Simulation summary

Ag2 Au1 Pt3 (P4/mmm, no. 123) / EAM (force field) / mixing enthalpy with respect to P4/mmm PtAu and P4/mmm PtAg -0.919 meV/atom
Au2 Cs1 Rb1 Se2, (010) slab, with a thickness of about 11 Å, orientation given in the ordered crystal's own axes / HSE06@PBE / CBM depth below vacuum 2.24 eV
Fe3Co (Cmmm) / PET-OMat-S (machine-learned potential) / ΔH<sub>f</sub> -0.01 eV atom⁻¹
Mo1 Ni1 Si1 (F-43m, no. 216), (1 1 0) surface, slab thickness = 7.9 Å / PBE / electronic density of states near the Fermi level (within about 0.2 eV) 1.067 states/eV per atom / DOS spin polarization near E<sub>F</sub> 35.33 % / maximum atom-resolved spin moment 0.625 μB
B20 NiSi (P213), (001) surface, 4.5 Å film / r²SCAN+rVV10 / E<sub>vac</sub> − E<sub>F</sub> 4.85 eV; vs experimental value: NiSi (Pnma): work function = 4.7 eV
In2 N5 Sc3 (C2/m, no. 12) / PBEsol / mean electronic dielectric constant ε<sub>∞</sub> 9.321
TiCu (P4/mmm) / PBE / electronic density of states near the Fermi level (within about 0.2 eV) 1.051 states/eV per atom / Fermi-surface average of v<sub>F</sub> 4.221 10⁵ m/s
Al1 Ga1 P2 (P3m1, no. 156), (11-20) surface, slab thickness = 11.5 Å / LDA / ionisation energy 5.72 eV
Ge3 Si7 (C2, no. 5), P-on-Ge substitution (site 1 of 2), 1 out of 9 / PBE / unit-cell edge length a 12.35 Å / cell parameter along the b axis 5.523 Å / lattice parameter c 8.708 Å / avg. dopant–NN distance (4 neighbors) 2.357 Å / relative change in mean atomic volume -1.340 %
Mn2PAsS6, neutral S vacancy (next to 1 P) in a sheet, 30-atom cell / PBE / vertical distance between the top and bottom atoms 3.221 Å / maximum host-atom displacement 0.440 Å
rutile titania (P4<sub>2</sub>/mnm, no. 136), (0 0 1) surface, slab thickness = 7.4 Å / vdW-DF / computed electronic band gap 1.48 eV; vs experimental value: bulk TiO2 (rutile, P42/mnm): band gap = 3.05 eV (approximate)
lacunar spinel V<sub>4</sub>GaS<sub>8</sub> (F-43m, no. 216), (0 0 1) surface, slab thickness = 9.8 Å / PBE / magnetic moment 0.38 μ_B/atom
RuB2-type osmium diboride, neutral B monovacancy, 24-atom simulation cell / r²SCAN / average outward relaxation of the first-neighbor shell around the defect -0.071 Å / maximum host-atom displacement 0.090 Å
cooperite (platinum monosulfide), (1 0 1) surface, slab thickness = 12.1 Å / WC / ionisation energy 5.43 eV
cubic TiS2 (Fd-3m) / HSE06 / computed electronic band gap 0.23 eV; vs experimental value: TiS2 (P-3m1): band gap = 0.3 eV (give or take 0.1, an indirect gap, at an unstated temperature, by angle-resolved photoemission, on a nearly stoichiometric sample)
GaAlNP (P3m1), (11-20) surface, 7.0 Å film / PBE / surface energy σ 0.30 J/m^2